With PBEsol, we obtain for AlIn2Sb3 (space group P3m1) a bulk modulus of 46 GPa.
Calculations on MnCo2Fe3 (space group P-3m1) (+1.5% (0001) biaxial strain, out-of-plane dimension fixed) with revPBE yield a density of states within about 0.2 eV of the Fermi level of 0.862 states/eV per atom, a spin polarisation near the Fermi level of 33.43 % and a largest spin moment on one atom of 2.628 μB.
Calculations on AlInO3 (space group R32) (biaxial ε∥ = -2.25%, (11-20) plane) with mBJ yield a hole mass (harmonic mean over directions) of 1.422 m_e.
Calculations on Ni3Pt2Fe5 (space group P2/m) (pressurized to 4 GPa) with r2SCAN yield a net moment of 1.7 μB per atom.
With PBE, we obtain for PbPdAg2O4 (space group I-4m2) a density of states within about 0.2 eV of the Fermi level of 0.412 states/eV per atom.
Calculations on GaInPAs (space group R3m) (same cell size and shape as InGaPSb) with HSE06 yield a calculated smallest direct gap of 0.167 eV.
With r2SCAN+D3(BJ), we obtain for ordered Ga0.5Al0.5N (space group Cm) a mean electron mass of 0.26 electron masses.
With PW91, we obtain for alpha-tantalum a bulk modulus of 197 GPa. Measurements on it find a bulk modulus of 194 GPa (bcc, isothermal, Birch-Murnaghan fit, static compression).
Calculations on O3-LCO with PBE (remark: without LO-TO splitting) yield a top optical phonon of 569 cm⁻¹. Measurements on it find a highest zone-centre phonon of 595 cm⁻¹ (rhombohedral layered, Raman spectroscopy).
Calculations on niobium diphosphide (space group I4/mmm) with PBEsol yield a volume of 14 Å³ per atom.
Calculations on InGa3P4 (space group P3m1) with PBE yield a density of 4.184 g/cm³, a mean distance to the nearest neighbour of 2.408 Å, a lattice constant a of 3.960 Å, a lattice constant c of 13.09 Å and a mean distance from the P site to its 4 nearest neighbours of 2.436 Å.
Calculations on Ir2BaP2 (space group I4/mmm) with r2SCAN yield a calculated band gap of 0.0 eV.
With HSE06, we obtain for ordered Hf0.25Ti0.75O2 (space group C2/m) (shear strain of +3.6% between the [001] and [010] directions) a calculated smallest direct gap of 3.396 eV.
With PBEsol, we obtain for ordered Ge0.375Si0.625 (space group Cmm2) (uniaxial strain ∥ [010]: +0.8%) an energy relative to the unstrained cell of 0.593 meV/atom and a uniaxial stress, positive in tension of 1.142 GPa.
With r2SCAN+rVV10, we obtain for Ti4Nb2CN (space group P-3m1) a density of states within about 0.2 eV of the Fermi level of 0.928 states/eV per atom.
Calculations on ZrSc2As2Se2 (space group Pmmm) with PET-OMat-S (machine-learned potential) yield an energy of formation of -1.2 eV per atom.